Calculated properties

* Rb2Ca2SbBi (P4mm), -3% [100] uniaxial strain: hybrid DFT (HSE06) calculated band gap 1.78 eV
* Hf2SnS2Se4 (P3m1), -2% [11-20] uniaxial strain: r²SCAN+D3(BJ) (remark: without LO-TO splitting) highest zone-center phonon 337 cm-1
* tantalum niobium carbide (TaNb5C3) (R3): DFT (r2SCAN) lattice constant a 5.421 Å, lattice constant c 14.92 Å, density 8.938 g/cm³, mean distance to the nearest neighbour 2.191 Å
* intermetallic ZrPtPdZn (I-4m2): HISS density of states within about 0.2 eV of the Fermi level 0.168 states/eV per atom, mean Fermi velocity 3.429 10⁵ m/s
* intermetallic WAl5 (R32): OFR2 volume 15.0 Å³/atom
* Pb6HgSTe6 (R3m): DFT (r2SCAN) formation energy -0.45 eV/atom
* CaAg3Ga2 (Cmmm), +2% biaxial strain in the (001) plane: DFT (PBEsol) lowest optical phonon at the zone centre (negative if imaginary) 47.88 cm⁻¹
* CdHg2TeSSe (P21): DFT (r2SCAN) volume 29.9 Å³/atom
* MgZn5S2Te4 (Cm): hybrid DFT (HSE06) volume 26.3 Å³/atom
* Ba2AuO2Br (R-3m): DFT (PBEsol) calculated band gap 2.22 eV
* yttrium manganese iron germanide (YMnFeGe2) (I-4m2): DFT-LDA (remark: doubtful: the result may owe much to the strain of another method's geometry) largest spin moment on one atom 2.371 μB
* barium lanthanum gold sulfide (BaLaAuS3) (Cmcm): DD-r²SCANH calculated band gap 2.91 eV
* ordered Cs0.5Rb0.5LiZnO2 (C222): hybrid DFT (HSE06) calculated band gap 4.02 eV
* tin telluride (SnTe2) (P6_3/mmc): r²SCAN+rVV10+SOC volume 31.1 Å³/atom
* Cu2CdPbSe2Te2 (Fmm2), P = 2 GPa: DFT (r2SCAN) density of states within about 0.2 eV of the Fermi level 0.212 states/eV per atom
* barium titanium tantalum oxide (Ba2TiTaO6) (P4/mmm): MACE-MPA-0 (machine-learned potential) formation energy -3.15 eV/atom
* manganese antimonide (Mn2Sb) (P4/nmm): hybrid DFT (HSE06) (remark: not the ground state) calculated band gap 0.00 eV
* intermetallic TaAu (Cmme): DFT (PBEsol) transverse speed of sound in a polycrystal 1.276 km/s, elastic Debye temperature 167.2 K
* zinc telluride (ZnTe) (P6_422), sheared by +6.75% between the [0001] and [1-100] axes: bond-order (force field) (remark: doubtful: it relaxed to a cell whose proportions differ from the given one's by over 8%) lowest optical phonon at the zone centre (negative if imaginary) 30.42 cm⁻¹
* TiVS2Te2 (P-6m2): hybrid DFT (HSE06) density of states within about 0.2 eV of the Fermi level 0.326 states/eV per atom, spin polarisation near the Fermi level -76.83 %, largest spin moment on one atom 1.541 μB
* ordered ScTe0.5Se0.5 (P-6m2): rev-vdW-DF2 (remark: doubtful: it includes the strain energy of another functional's geometry) formation energy -1.41 eV/atom
* SiSe2 (I-42d), P = 6 GPa: DFT (PBEsol) volume 21.3 Å³/atom [experiment: SiSe2 (Ibam) at ambient pressure: volume = 28.28 Å³/atom (diffraction)]
* InMoO4F (C2/m): DFT (r2SCAN) electron effective mass 2.60 m_e
* ordered Hf1.5Ti0.5MoPt (I4mm): MACE-MPA-0 (machine-learned potential) transverse speed of sound in a polycrystal 2.024 km/s, elastic Debye temperature 260.2 K
* magnesium lead tin sulfide (Mg2Pb2SnS5) (R3m), -1.2% [0001] uniaxial strain: HISS calculated band gap 1.00 eV
* ordered Mg0.25Zn0.75O (P-4m2): hybrid DFT (HSE06) calculated band gap 2.93 eV [experiment: Mg0.25Zn0.75O (alloy, P63mc): band gap = 3.83 eV (film, optical absorption)]
* BeCd3SeTe3 (P3m1): PET-OMAD-S+D3(BJ) (machine-learned potential) bulk modulus 50 GPa
* barium antimonide (Ba2Sb) (I4/mmm): DFT (r2SCAN) highest zone-centre vibration of the computed cell 110.3 cm⁻¹
* potassium selenide (K2Se) (Pnma): r²SCAN+D4 volume 33.7 Å³/atom [experiment: K2Se (Fm-3m): volume = 37.69 Å³/atom (diffraction)]
* sodium beryllium antimonide (NaBeSb) (P-6m2): ωB97X calculated band gap 4.52 eV
* ordered Cs1.5Li1.5P (R-3m): DFT (r2SCAN) hole mass (harmonic mean over directions) 2.120 m_e
* SnGeO2 (P4/nmm), +2% uniaxial strain along [100]: DFT-LDA lowest optical phonon at the zone centre (negative if imaginary) 32.52 cm⁻¹